Computed values

Crystal  Symmetry  Case  Method  Remark  Result  lab value
lonsdaleite-type tin  -  -  r²SCAN  -  elastic constant C44 20.63 GPa; Poisson's ratio (Hill average) 0.254; Vickers hardness (empirical estimate) 3.835 GPa; longitudinal speed of sound in a polycrystal 3.717 km/s; transverse speed of sound in a polycrystal 2.135 km/s; elastic Debye temperature 215.0 K  Sn (I41/amd): Poisson's ratio 0.33 (293 K, annealed), Vickers hardness 5 kgf/mm², or 0.049 GPa, longitudinal speed of sound 3.32 km/s (298 K), transverse speed of sound 1.67 km/s (polycrystal, 295 K), Debye temperature 200 K (calorimetric, limit T to 0 K)
AgCu3O2  Cmce, no. 64  +2% biaxial strain in the (001) plane  LDA  doubtful  mean in-plane stress, positive in tension 1.087 GPa  -
CdInGaS4  P222, no. 16  -  GGA-PBEsol  -  bulk modulus 42 GPa  -
TaNbN2  P4/mmm  -  GGA-PBE  doubtful  density of states within about 0.2 eV of the Fermi level 0.468 states/eV per atom  -
Na3LiBr4  P-43m, no. 215  -  PW91  -  shear modulus (Hill average) 3.39 GPa; Young's modulus (Hill average) 9.45 GPa; elastic constant C11 17.42 GPa; elastic constant C12 13.87 GPa; elastic constant C44 5.21 GPa  -
TiZn2  P6_3/mmc, no. 194  on the lattice of MgZn2  GGA-PBE  -  computed band gap 0.00 eV  -
Cs2LiBiBr6  Fm-3m, no. 225  -  LDA (VWN)  -  electron effective mass 0.47 m_e  -
zirconia (ZrO2)  P4_2/nmc, no. 137  -0.75% uniaxial strain along [110]  rigid-ion Morse (force field)  doubtful  volume 11.0 Å³/atom  unstrained ZrO2 (P42/nmc): volume 11.13 Å³/atom (diffraction)
Sr2ZrPbO6  Pmm2  -  r²SCAN+rVV10  -  volume 14.7 Å³/atom  -
Ba2FeNbO6  P4/mmm  +1% biaxial strain in the (001) plane  GGA-PBEsol  -  density of states within about 0.2 eV of the Fermi level 0.264 states/eV per atom; spin polarisation near the Fermi level -40.63 %; largest spin moment on one atom 3.364 μB; energy relative to the unstrained cell 2.292 meV/atom; mean in-plane stress, positive in tension 2.922 GPa  -
ThCo2H2  P6/mmm  -  GGA-PBEsol  -  bulk modulus 161 GPa  -
TiNb3Co8  P-4m2, no. 115  -  LDA  doubtful: it includes the strain energy of another functional's geometry  formation energy -0.22 eV/atom  -
InB3P4  R3m, no. 160  -  TPSS  doubtful: it includes the strain energy of another functional's geometry  formation energy -0.13 eV/atom  -
ZrGeO4  I-4m2  +1.5% biaxial strain in the (110) plane  rigid-ion Morse (force field)  doubtful: it relaxed to a cell whose proportions differ from the given one's by over 8%  volume 12.5 Å³/atom  unstrained ZrGeO4 (I41/a): volume 10.41 Å³/atom (diffraction)
AsI3  R-3  +0.8% uniaxial strain along [1-100]  rev-vdW-DF2  doubtful  hole mass (harmonic mean over directions) 0.965 m_e  -
In8Se7S  P3m1, no. 156  +0.75% shear strain between [11-20] and [0001]  LDA  doubtful: the gap is so narrow that the bands may be crossed or inverted  computed band gap 0.09 eV  -
Mo3ReS5Se3  Cm, no. 8  +1.2% biaxial strain in the (100) plane  PBE+D3(BJ)  -  computed band gap 0.00 eV  -
In3GaP4  R3m, no. 160  -0.8% biaxial strain in the (0001) plane  PBEsol+D3(BJ)  -  hole mass (harmonic mean over directions) 0.166 m_e; energy relative to the unstrained cell 1.395 meV/atom; mean in-plane stress, positive in tension -1.208 GPa  -
K2AuAs  Cmcm  -  GGA-PBE  -  volume 30.5 Å³/atom  -
PbHgTe2  P3m1, no. 156  -  PET-MAD-S 1.6 (machine-learned potential)  -  lowest optical phonon at the zone centre (negative if imaginary) 12.36 cm⁻¹  -
perovskite lanthanum lutetium oxide  -  -  HSE06@PBE  doubtful  computed band gap 7.52 eV  optical gap 5.6 eV (perovskite)
cuprite (cuprous oxide)  -  +2% biaxial strain in the (111) plane  rigid-ion Morse (force field)  -  volume 13.1 Å³/atom  unstrained Cu2O (Pn-3m): volume 12.96 Å³/atom (diffraction)
cubic indium phosphide  F-43m, no. 216  -2.25% uniaxial strain along [110]  HSE06@PBE  -  computed band gap 1.26 eV  unstrained InP (sphalerite, F-43m): band gap 1.35 eV (at Γ)
MoGeSi  I4mm, no. 107  +1.2% biaxial strain in the (110) plane  GGA-PBEsol  -  density of states within about 0.2 eV of the Fermi level 0.146 states/eV per atom; energy relative to the unstrained cell 5.931 meV/atom; mean in-plane stress, positive in tension 5.510 GPa  -
1T-platinum diselenide  -  -1% biaxial strain in the (0001) plane  PBE+D3(BJ)  -  strain normal to the (0001) plane 1.459 %  -
monoclinic triiron tetraselenide  -  no spin  GGA-PBEsol  -  density of states within about 0.4 eV of the Fermi level 1.053 states/eV per atom  -
Hf3ZrC3As  Pmmm  -  MACE-MPA-0 (machine-learned potential)  -  bulk modulus 193 GPa  -
Au2CdGeO4  P-3m1, no. 164  -  PBE+D3(BJ)  -  volume 13.6 Å³/atom  -
GaLuO3  Cm, no. 8  -  GGA-PBE  doubtful: the cells may differ in a second way, such as a distortion that only some of them made, so their differences needn't come from the stated change  density 8.358 g/cm³; mean distance to the nearest neighbour 2.033 Å; lattice constant a 12.78 Å; lattice constant b 3.046 Å; lattice constant c 6.155 Å; β of the conventional cell 103.8 °  GaLuO3 (phase not stated): density 8.8 g/cm³
cadmium oxide (CdO)  P4_2/mnm, no. 136  -  GGA-PBE  without LO-TO splitting  highest zone-center phonon 470 cm-1  CdO (rocksalt, Fm-3m): highest zone-centre phonon 262 cm⁻¹ (infrared measurements)
TiO2  P3121  -0.8% uniaxial strain along [1-100]  GGA-PBEsol  -  lattice constant a 5.681 Å; lattice constant c 6.297 Å; density 2.249 g/cm³; mean distance to the nearest neighbour 1.807 Å; shortest distance from O to its first shell of neighbours 1.807 Å; longest distance from O to its first shell of neighbours 1.809 Å  unstrained TiO2 (phase not stated): density 4.25 g/cm³ (theoretical density)
Mo2Ni  Fm-3m, no. 225  at 3 GPa  LDA  -  computed band gap 0.00 eV  -